Relaxed structures from a DFT study of Cd on W's site in WS2 (P63/mmc)

They can include metastable forms and reference structures, such as a clean host or a free molecule. Learned potentials proposed many of the starting structures, and made any amorphous part.

A periodic cell (CdS36W17, charge -2, net moment 2 μB), relaxed in DD-RSH-CAM with forces of up to 0.12 eV/Å left:
54
Lattice="9.5115 0 0 4.7557 8.2372 0 0 0 12.4942" pbc="T T T"
S 1.744 0.809 1.505
S 7.812 0.849 1.53
S 4.769 0.898 1.535
S 9.5 3.868 1.499
S 7.944 6.423 1.541
S 11.088 6.436 1.538
S 3.135 3.641 1.601
S 6.347 3.661 1.587
S 4.757 6.406 1.586
W 3.243 1.767 3.12
W 6.271 1.807 3.118
Cd 9.561 1.874 3.122
W 4.744 4.567 3.119
W 7.903 4.661 3.119
W 11.078 4.672 3.118
W 6.393 7.257 3.12
W 9.516 7.329 3.119
W 12.635 7.269 3.121
S 3.134 3.643 4.637
S 6.348 3.66 4.648
S 1.746 0.808 4.735
S 7.812 0.845 4.71
S 4.772 0.897 4.704
S 9.5 3.869 4.74
S 4.757 6.405 4.654
S 7.944 6.422 4.697
S 11.088 6.433 4.699
S 3.17 1.829 7.818
S 6.34 1.828 7.818
S 9.511 1.83 7.817
S 4.754 4.576 7.818
S 7.924 4.575 7.818
S 11.095 4.575 7.817
S 6.339 7.322 7.819
S 9.51 7.323 7.819
S 12.681 7.324 7.816
W 1.589 0.918 9.368
W 4.759 0.92 9.369
W 7.93 0.919 9.368
W 3.173 3.663 9.368
W 6.343 3.662 9.368
W 9.515 3.665 9.368
W 4.757 6.41 9.368
W 7.928 6.409 9.368
W 11.101 6.41 9.367
S 3.169 1.829 10.92
S 6.342 1.827 10.921
S 9.511 1.83 10.918
S 4.755 4.574 10.918
S 7.924 4.574 10.916
S 11.096 4.576 10.917
S 6.339 7.321 10.918
S 9.512 7.32 10.917
S 12.68 7.323 10.918

A periodic cell (CdS36W17, net moment 2 μB), relaxed in DD-RSH-CAM:
54
Lattice="9.5115 0 0 4.7557 8.2372 0 0 0 12.4942" pbc="T T T"
S 1.741 0.798 1.505
S 7.791 0.831 1.508
S 9.491 3.864 1.51
S 7.948 6.423 1.536
S 4.761 0.912 1.563
S 3.156 3.655 1.586
S 6.357 3.654 1.586
S 4.756 6.42 1.583
S 11.089 6.418 1.555
W 3.205 1.788 3.118
W 6.298 1.796 3.123
Cd 9.54 1.855 3.124
W 4.755 4.574 3.119
W 11.077 4.637 3.12
W 7.929 4.663 3.121
W 6.412 7.278 3.117
W 9.512 7.324 3.119
W 12.627 7.294 3.116
S 1.74 0.797 4.731
S 7.788 0.831 4.733
S 4.758 0.91 4.676
S 3.156 3.654 4.652
S 6.356 3.655 4.656
S 9.493 3.868 4.735
S 4.755 6.422 4.653
S 7.948 6.424 4.702
S 11.092 6.42 4.683
S 3.171 1.83 7.818
S 6.339 1.829 7.818
S 9.511 1.829 7.816
S 4.754 4.575 7.817
S 7.925 4.576 7.817
S 11.096 4.575 7.816
S 6.34 7.321 7.819
S 9.511 7.323 7.818
S 12.681 7.321 7.817
W 1.589 0.919 9.368
W 4.76 0.92 9.368
W 7.93 0.919 9.367
W 3.174 3.665 9.368
W 6.344 3.665 9.367
W 9.515 3.665 9.367
W 4.759 6.41 9.368
W 7.929 6.41 9.367
W 11.101 6.41 9.367
S 3.17 1.83 10.919
S 6.34 1.83 10.918
S 9.51 1.831 10.919
S 4.755 4.575 10.919
S 7.925 4.576 10.916
S 11.096 4.576 10.917
S 6.34 7.321 10.918
S 9.511 7.321 10.918
S 12.68 7.321 10.917

A periodic cell (CdS36W17, charge -1, net moment 3 μB), relaxed in DD-RSH-CAM with forces of up to 0.12 eV/Å left:
54
Lattice="9.5115 0 0 4.7557 8.2372 0 0 0 12.4942" pbc="T T T"
S 1.731 0.81 1.499
S 7.807 0.843 1.509
S 9.494 3.851 1.497
S 7.942 6.421 1.549
S 4.766 0.907 1.556
S 3.152 3.652 1.59
S 6.349 3.66 1.587
S 4.757 6.412 1.587
S 11.092 6.424 1.554
W 3.215 1.789 3.119
W 6.293 1.805 3.12
Cd 9.547 1.861 3.122
W 4.748 4.57 3.119
W 7.922 4.644 3.119
W 11.083 4.639 3.119
W 6.395 7.284 3.119
W 9.516 7.326 3.119
W 12.635 7.291 3.118
S 3.152 3.652 4.648
S 1.731 0.808 4.74
S 7.805 0.843 4.731
S 4.765 0.906 4.683
S 6.349 3.66 4.651
S 9.495 3.853 4.743
S 4.757 6.413 4.651
S 7.943 6.42 4.689
S 11.093 6.425 4.684
S 3.17 1.829 7.821
S 6.34 1.829 7.82
S 9.511 1.83 7.819
S 4.755 4.576 7.82
S 7.925 4.575 7.82
S 11.096 4.575 7.819
S 6.339 7.322 7.821
S 9.51 7.322 7.821
S 12.682 7.323 7.819
W 1.589 0.919 9.368
W 4.76 0.92 9.369
W 7.93 0.919 9.368
W 3.174 3.664 9.368
W 6.344 3.663 9.367
W 9.515 3.665 9.367
W 4.758 6.41 9.369
W 7.928 6.41 9.368
W 11.101 6.41 9.367
S 3.169 1.829 10.918
S 6.342 1.829 10.918
S 9.511 1.831 10.917
S 4.755 4.575 10.916
S 7.925 4.575 10.915
S 11.096 4.576 10.915
S 6.34 7.321 10.916
S 9.511 7.32 10.915
S 12.68 7.322 10.916
